First-principles data

With evGW0@PBEsol, we obtain for substitutional Se on the S site (4-fold site) in MgS2O7 [P-1] (on 1 of 8 sublattice sites) a calculated max. energy gap near EF of 9.025 eV and a calculated gap between the highest occupied and lowest unoccupied levels of 9.025 eV. Calculations on a neutral Cd vacancy in Cd2HgZnSe4 [Amm2] (32-atom cell) with DFT-HSE06 (remark: doubtful: the run may have ended in a false, metastable or unconverged electronic or spin state) yield a calculated max. energy gap near EF of 1.148 eV. With HLE16, we obtain for a neutral Hg-on-I antisite in a sheet of HgGaTeI (periodic cell with 36 atoms) a calculated max. energy gap near EF of 1.798 eV and a calculated gap between the highest occupied and lowest unoccupied levels of 0.000 eV. Calculations on substitutional Pd on the Sn site in LiNbO3-type ZnSnO3 (on 1 of 8 sublattice sites) with MS1 yield a calculated max. energy gap near EF of 1.996 eV and a calculated gap between the highest occupied and lowest unoccupied levels of 1.996 eV. Experiment gives undoped ZnSnO3 (R3c) a band gap of 3.4 eV. With DFT-HSE06, we obtain for substitutional Pb on the Ti site in hexagonal ZnTiO3 (on 1 of 8 sublattice sites) a calculated max. energy gap near EF of 4.229 eV and a calculated gap between the highest occupied and lowest unoccupied levels of 4.229 eV. As measured, undoped ZnTiO3 (R-3) has a band gap of 3.1 eV. With TPSSh, we obtain for Y2Sc2GaN5 (yttrium scandium gallium nitride) [R3m] a calculated max. energy gap near EF of 1.020 eV and a calculated gap between the highest occupied and lowest unoccupied levels of 1.020 eV. With DFT-HSE06, we obtain for substitutional Te on the Sb site in Al6PAs4Sb [Pm] (on 1 of 4 sublattice sites) a calculated max. energy gap near EF of 1.659 eV and a calculated gap between the highest occupied and lowest unoccupied levels of 0.000 eV. With DFT-r2SCAN, we obtain for a neutral vacant Ga site (site 1 of 5) in InGa5AlP7 (indium gallium aluminum phosphide) [Imm2] (periodic cell with 28 atoms) a calculated max. energy gap near EF of 1.548 eV and a calculated gap between the highest occupied and lowest unoccupied levels of 0.000 eV. With HSEsol, we obtain for Cd3Hg4STe6 [P1] a calculated max. energy gap near EF of 0.556 eV and a calculated gap between the highest occupied and lowest unoccupied levels of 0.556 eV. With DFT-HSE06, we obtain for Ir2S3 (iridium sulfide) [Pbcn] a calculated max. energy gap near EF of 1.838 eV and a calculated gap between the highest occupied and lowest unoccupied levels of 1.838 eV. With DFT-HSE06, we obtain for In5Ga3P3As5 [Pmm2] a calculated max. energy gap near EF of 0.862 eV and a calculated gap between the highest occupied and lowest unoccupied levels of 0.862 eV. Calculations on a neutral vacant Sr site in SrCu2Se2 (strontium copper selenide) [P-3m1] (periodic cell with 45 atoms) with DFT-HSE06 yield a calculated max. energy gap near EF of 1.676 eV and a calculated gap between the highest occupied and lowest unoccupied levels of 0.000 eV. Calculations on a neutral vacant Sb site in Rb5AgSb2 (rubidium silver antimonide) [R-3m] (periodic cell with 32 atoms) with DD-RSH-CAM (remark: doubtful) yield a calculated max. energy gap near EF of 0.807 eV and a total spin magnetic moment of the cell of 1 μB. Calculations on substitutional Bi on the Sn site in CdGa2SnO6 (cadmium gallium tin oxide) [C2/c] (on 1 of 4 sublattice sites) with DFT-PBEsol (remark: doubtful: the moment doesn't fit the electron count, so bands are partly filled on this k-mesh) yield a calculated max. energy gap near EF of 0.829 eV and a calculated gap between the highest occupied and lowest unoccupied levels of 0.000 eV. Calculations on Zr substituting for Bi in Ba2BiSbO6 [R-3] (1 in 4) with r²SCAN+D3(BJ)-ATM yield a calculated max. energy gap near EF of 2.098 eV and a calculated gap between the highest occupied and lowest unoccupied levels of 0.000 eV. With DFT-HSE06, we obtain for a neutral vacant Al site (site 2 of 2) in InAl2N3 (indium aluminum nitride) [R3] (periodic cell with 24 atoms) a calculated max. energy gap near EF of 0.625 eV, a calculated gap between the highest occupied and lowest unoccupied levels of 0.576 eV, a total spin magnetic moment of the cell of 3 μB and a maximum spin magnetic moment on a single atom of 0.549 μB. With mBEEF, we obtain for substitutional In on the Hf site in monoclinic HfO2 [P2_1/c] (on 1 of 8 sublattice sites) a calculated max. energy gap near EF of 4.303 eV and a calculated gap between the highest occupied and lowest unoccupied levels of 0.000 eV. Experimentally, undoped HfO2 (monoclinic, P21/c) has a band gap of 5.7 eV. Calculations on substitutional Ge on the In site (site 2 of 3) in ordered In0.5Ga0.5N [Amm2] (on 1 of 8 sublattice sites) with DFT-HSE06 yield a calculated max. energy gap near EF of 1.261 eV and a calculated gap between the highest occupied and lowest unoccupied levels of 0.000 eV. Experiment gives In0.5Ga0.5N (alloy, wurtzite, P63mc) a band gap of 1.75 eV (film, 295 K, optical absorption). With DFT-HSE06, we obtain for a neutral native In interstitial in YInSe3 (yttrium indium selenide) [R-3] (periodic cell with 30 atoms) a calculated max. energy gap near EF of 0.977 eV and a calculated gap between the highest occupied and lowest unoccupied levels of 0.000 eV. Calculations on substitutional Sn on the Ge site (site 1 of 2) in GeS2 [Fdd2] (on 1 of 12 sublattice sites) with DFT-HSE06 yield a calculated max. energy gap near EF of 3.536 eV and a calculated gap between the highest occupied and lowest unoccupied levels of 3.536 eV. Experiment gives undoped GeS2 (phase not stated) a band gap of 3.4 eV. With DFT-HSE06, we obtain for In6AlSb7 (indium aluminum antimonide) [P1] a calculated max. energy gap near EF of 0.647 eV and a calculated gap between the highest occupied and lowest unoccupied levels of 0.647 eV. With B1WC, we obtain for ordered Cd0.625Hg0.375Se0.5Te0.5 [Pm] a calculated max. energy gap near EF of 0.525 eV and a calculated gap between the highest occupied and lowest unoccupied levels of 0.525 eV. With DD-r²SCANH, we obtain for substitutional As on the P site in Zn4P6N12O [I-43m] (on 1 of 12 sublattice sites) a calculated max. energy gap near EF of 5.414 eV and a calculated gap between the highest occupied and lowest unoccupied levels of 5.414 eV. With HSE12s, we obtain for substitutional Pb on the Ag site in orthorhombic AgCNS (on 1 of 8 sublattice sites) a calculated max. energy gap near EF of 2.484 eV, a calculated gap between the highest occupied and lowest unoccupied levels of 1.049 eV, a total spin magnetic moment of the cell of 1 μB and a maximum spin magnetic moment on a single atom of 0.165 μB. As measured, AgCNS (C2/c) has a band gap of 3.4 eV (powder, nanostructure, diffuse reflectance).